Computed values

1. SnSb in Immm, No. 71: PET-OMAD-S (machine-learned potential) average volume per atom 28.1 A^3/atom; vs experimental value: SnSb (Fm-3m): volume 28.79 Å³/atom (diffraction)
2. InN, (110) film, about 8 Å thick: PBEsol workfunction 4.54 eV
3. AlB2N2P in Imm2, No. 44: PET-MAD-S 1.6 (machine-learned potential) isotropic shear modulus μ (Hill approximation) 57.09 GPa, VRH-averaged elastic modulus E 148.3 GPa
4. WTe2, two-dimensional crystal: PBE E_vac − E_VBM 4.68 eV